DFT results

## Pt (space group Fm-3m)
DFT (r2SCAN) results
intrinsic resistivity at 300 K: 10.4 uOhm cm
measured: resistivity 9.83 μΩ cm (fcc, 273 K)

## rock-salt YS (space group Fm-3m), +1.6% biaxial strain in the (001) plane, other dimensions held
DFT (PBEsol) results
intrinsic resistivity at 300 K: 24.0 uOhm cm

## HfMoC (space group P3m1)
DFT (PBEsol) results
intrinsic resistivity at 300 K: 112.8 uOhm cm

## molybdenum, applied [110]–[001] shear of +2.25%
DFT (r2SCAN) results
intrinsic resistivity at 300 K: 5.4 uOhm cm
measured: unstrained Mo (Im-3m): resistivity 5.2 μΩ cm (bulk)

## rock-salt LaSb (space group Fm-3m), -3% biaxial strain in the (001) plane, other dimensions held
DFT (PBEsol) results
remark: doubtful
intrinsic resistivity at 300 K: 31.7 uOhm cm

## epsilon-zirconium dihydride (space group I4/mmm)
DFT (PBEsol) results
intrinsic resistivity at 300 K: 12.7 uOhm cm

## tungsten, ε_biax = -2% in the (001) plane
DFT (PBEsol) results
intrinsic resistivity at 300 K: 4.9 uOhm cm
measured: unstrained W (bcc, Im-3m): resistivity 5.3 μΩ cm (273 K)

## niobium phosphide (space group Cmcm)
DFT (PBEsol) results
intrinsic resistivity at 300 K: 28.5 uOhm cm
measured: NbP (I41md): resistivity 73 μΩ cm (300 K)

## titanium monosilicide (space group Fm-3m)
DFT (PBEsol) results
intrinsic resistivity at 300 K: 49.6 uOhm cm
measured: TiSi (Pnma): resistivity 60 μΩ cm (300 K)

## rock-salt LaS (space group Fm-3m)
DFT (r2SCAN) results
intrinsic resistivity at 300 K: 18.2 uOhm cm
measured: resistivity 25 μΩ cm (295 K)

## ordered Ta0.75Nb0.25C (space group P4/mmm)
DFT (PBEsol) results
intrinsic resistivity at 300 K: 16.6 uOhm cm

## L12 YIn3, keeping the YSn3 lattice
DFT (PBEsol) results
intrinsic resistivity at 300 K: 15.1 uOhm cm
measured: unstrained YIn3 (Pm-3m): resistivity 8 μΩ cm (single crystal, 295 K, four-wire resistance)

## WC-type niobium mononitride
DFT (PBEsol) results
remark: doubtful
intrinsic resistivity at 300 K: 30.4 uOhm cm
measured: NbN (fcc, Fm-3m): resistivity 78 μΩ cm

## hexagonal ReB2 (space group P63/mmc)
DFT (PBEsol) results
intrinsic resistivity at 300 K: 5.8 uOhm cm

## hafnium mononitride (space group P63/mmc), keeping the NbN lattice
DFT (r2SCAN) results
intrinsic resistivity at 300 K: 13.6 uOhm cm
measured: unstrained HfN (cubic, Fm-3m): resistivity 33 μΩ cm (298 K)

## HfZrCN (space group P3m1), on the lattice of HfNbCN
DFT (r2SCAN) results
intrinsic resistivity at 300 K: 21.0 uOhm cm

## B2 cobalt aluminide, +1% axial strain in the [001] direction
DFT (PBEsol) results
intrinsic resistivity at 300 K: 3.9 uOhm cm
measured: unstrained CoAl (Pm-3m): resistivity 14 μΩ cm (295 K)

## alpha-titanium, ε_biax = -1.2% in the (0001) plane
DFT (r2SCAN) results
intrinsic resistivity at 300 K: 43.1 uOhm cm
measured: unstrained Ti (P63/mmc): resistivity 42 μΩ cm (293 K, handbook value)

## LaSi2Ge2 (space group P-3m1)
DFT (PBEsol) results
intrinsic resistivity at 300 K: 32.4 uOhm cm

## tin triphosphide (space group R-3m)
DFT (PBEsol) results
intrinsic resistivity at 300 K: 35.9 uOhm cm

## D022 titanium trialuminide, ε_biax = +1.5% in the (001) plane
DFT (PBEsol) results
intrinsic resistivity at 300 K: 11.7 uOhm cm
measured: TiAl3 (I4/mmm): resistivity 20 μΩ cm (film, approximate value)

## L1₁-ordered PtCu, external pressure of 15 GPa
DFT (PBEsol) results
intrinsic resistivity at 300 K: 2.6 uOhm cm

## TaTiMo (space group P3m1)
DFT (PBEsol) results
intrinsic resistivity at 300 K: 26.4 uOhm cm

## CaF2-type cobalt disilicide, +1.5% strain along [001], no Poisson relaxation
DFT (PBEsol) results
intrinsic resistivity at 300 K: 9.6 uOhm cm
measured: unstrained CoSi2 (fluorite, Fm-3m): resistivity 15 μΩ cm (298 K, approximate)

## fcc zirconium
DFT (r2SCAN) results
intrinsic resistivity at 300 K: 34.6 uOhm cm
measured: Zr (hexagonal, P63/mmc): resistivity 42.4 μΩ cm (293 K)

## ordered W0.25Mo0.75 (space group P4/mmm)
DFT (r2SCAN) results
intrinsic resistivity at 300 K: 6.4 uOhm cm

## D022 niobium trialuminide (space group I4/mmm), external pressure of 5 GPa
DFT (r2SCAN) results
remark: doubtful
intrinsic resistivity at 300 K: 18.3 uOhm cm

## NbTa (space group Pm-3m)
DFT (PBEsol) results
intrinsic resistivity at 300 K: 14.0 uOhm cm
measured: Nb0.5Ta0.5 (alloy, Im-3m): resistivity 16.66 μΩ cm (300 K, drawn wire)

## ε-dititanium nitride (space group P42/mnm), +1.6% axial strain in the [110] direction
DFT (PBEsol) results
intrinsic resistivity at 300 K: 22.7 uOhm cm

## HfRuPtSi2 (space group I-4m2)
DFT (PBEsol) results
intrinsic resistivity at 300 K: 22.0 uOhm cm

## L12 ScIn3
DFT (r2SCAN) results
intrinsic resistivity at 300 K: 15.3 uOhm cm

## ordered W0.75Mo0.25 (space group P42/mmc)
DFT (PBEsol) results
intrinsic resistivity at 300 K: 15.1 uOhm cm